Computed values

## ZrCu2 (I4/mmm), wavelength: 633, thickness: 10
PBE results
a* (CIE 1976 L*a*b*): 0.00
color coordinate b*: 9
CIE 1976 a,b chroma: 9
solar absorptance αs (flat surface): 44 %
light transmittance τv for a 10-nm-thick layer: 26 %
width of the photon-energy interval showing hyperbolic behaviour: 0.00 eV

## NbNaTeS (P63mc), temperature: 300
Boltzmann equation in PET-MAD, on a structure that the potential relaxed and DFT didn't results
off-diagonal share of the lattice thermal conductivity at 300 K in an MLIP-based BTE calculation: 1 %
proportion of heat-carrying phonon scattering due to 4-phonon interactions at 300 K (Peierls-Boltzmann equation, machine-learning force field): 5 %
Λ at κ_cum/κL = 0.5 (MLP-based phonon BTE, 300 K): 35.1 nm

## PtNiRa2 (P-3m1)
r2SCAN results
ρ: 9.46 g/cm3
formation energy ΔEcp relative to the most competing phases: 180 meV per atom
cohesive energy Ec: 3.62 eV per atom
electronic DOS g(EF): 0.39 per eV per atom

## Ba3SiO5 (I4/mcm)
r²SCAN+rVV10 results
dn_avg/dP: 4.07 10⁻³ per GPa
maximum stress-optic constant C: 3.9 per TPa
maximum M2 (longitudinal acoustic mode): 2.15 10⁻¹⁵ s³/kg
maximum Brillouin figure of merit n⁷p²/(ρv): 32.1 10⁻⁹ m² s/kg

## CuI-IV
r²SCAN+D4 results
volume: 26.5 Å3/atom
expt.: CuI (F-43m): volume 29.08 Å³/atom (diffraction)

## Sc2Cr4InGa (R-3m)
r²SCAN+rVV10, averaged at 300 K results
direction-averaged hole mass: 0.78 m_0

## Sc7La9O24 (P-1)
r2SCAN results
ρ: 5.84 g/cm3
cohesive energy Ec: 7.07 eV per atom

## half-Heusler BiRhZr
HSE06 results
calculated energy band gap: 1.34 eV

## Zn2CuRh (I4/mmm)
r2SCAN results
volume: 12.9 Å3/atom

## cubic perovskite NaSbO3
r2SCAN results
remark: without LO-TO splitting
highest phonon wavenumber at q = 0 (without LO–TO splitting): 785 cm^-1

## CsAuI4O12 (P1)
r2SCAN results
ρ: 5.27 g/cm3
formation energy ΔEcp relative to the most competing phases: 10 meV per atom
cohesive energy Ec: 2.85 eV per atom

## orthorhombic PtSi (Pnma)
r2SCAN results
TDDFT absorption depth at 30.4 nm: 16.0 nm
TDDFT absorption depth at 58.4 nm: 8.7 nm
30.4 nm reflectivity calculated with time-dependent DFT: 1.19 %
58.4 nm reflectivity calculated with time-dependent DFT: 17.1 %

## Rh7Sc5Pr4O24 (P-1)
r2SCAN results
remark: 4f moments left out
magnetic moment: 0.00 μ_B/atom

## KN3 (C2/m)
HSE06 results
calculated smallest direct band-gap energy Eg,dir: 5.58 eV

## La2TeI2 (R-3m)
rev-vdW-DF2 results
ρ: 5.73 g/cm3
formation energy ΔEcp relative to the most competing phases: -1 meV per atom
electronic DOS g(EF): 0.56 per eV per atom

## wurtzite AlSb (P63mc)
r²SCAN+rVV10 results
volume: 29.2 Å3/atom
expt.: AlSb (F-43m): volume 28.86 Å³/atom (diffraction)